First-principles data

Within PBE, WGeSi in Cm (+1% biaxial strain in the (001) plane) is found to have a volume of 14.8 Å³ per atom.

Within PBE+U, the gadolinium iridium boride Gd2Ir5B4 in Pbam is found to have a formation energy of -0.45 eV per atom.

Within PBEsol, Li6NAs in P-6m2 (remark: doubtful: the gap is so narrow that the bands may be inverted) is found to have an electron effective mass of 0.29 electron masses.

La2FeTiO6 in P4/mmm was studied in CHGNet 0.3.0 (machine-learned potential), where its volume equals 12.4 Å³ per atom.

Within PBEsol, a sheet of AlBN2 is found to have an ionization energy of 5.32 eV.

Within PBEsol, WP (tungsten monophosphide) in P-6m2 is found to have a bulk modulus of 259 GPa.

In experiments on unstrained CuInO2 (3-layer polytype, R-3m), the highest zone-centre phonon is 678 cm⁻¹ (powder, Raman). 2H delafossite copper indium oxide (strained +1.2% in shear between [11-20] and [0001]) was studied in PET-OMAD-S (machine-learned potential) (remark: without LO-TO splitting), where its highest zone-center phonon equals 706 cm⁻¹.

Within PBE, the bismuth ruthenium oxide BiRuO3 in R3c is found to have a lattice constant a of 5.794 Å, a lattice constant c of 12.73 Å, a density of 9.639 g/cm³, a mean distance to the nearest neighbour of 2.128 Å, a shortest distance from Ru to its first shell of neighbours of 2.065 Å and a longest distance from Ru to its first shell of neighbours of 2.078 Å.

Within PET-OMat-S (machine-learned potential), the titanium tantalum niobium nitride TiTaNbN3 in P3m1 is found to have a bulk modulus of 282 GPa.

Within HSEsol, an isolated sheet of CrGeTe3 (chromium germanium tritelluride) is found to have an ionization energy of 5.28 eV.

Within rev-vdW-DF2, the tin tungsten molybdenum selenide SnWMoSe6 in P3m1 is found to have a volume of 22.2 Å³ per atom.

ordered MoTe0.75S1.25 in Cm (biaxially strained by -1.5% in the (100) plane) was studied in PBE+D3(BJ), where its longest distance from Mo to its first shell of neighbours equals 2.720 Å and its strain normal to the (100) plane equals 0.654 %.

Li3Ag3PAs in P3m1 (+0.5% uniaxial strain along [0001]) was studied in PET-OMAD-S (machine-learned potential), where its volume equals 16.4 Å³ per atom.

Within PBE, intermetallic RuMo2Pd in P4/mmm is found to have a volume of 15.6 Å³ per atom.

Within PBE, the lead tin titanium oxide Pb2SnTiO6 in Pmm2 (biaxially strained by -0.8% in the (001) plane) is found to have a volume of 14.9 Å³ per atom.

Within PBE, HgMgSe2 in P3m1 (P3m1 order with 25% unlike pairs) (remark: doubtful: it includes the strain energy of another functional's geometry) is found to have an energy relative to the P63mc order of -7.345 meV/atom.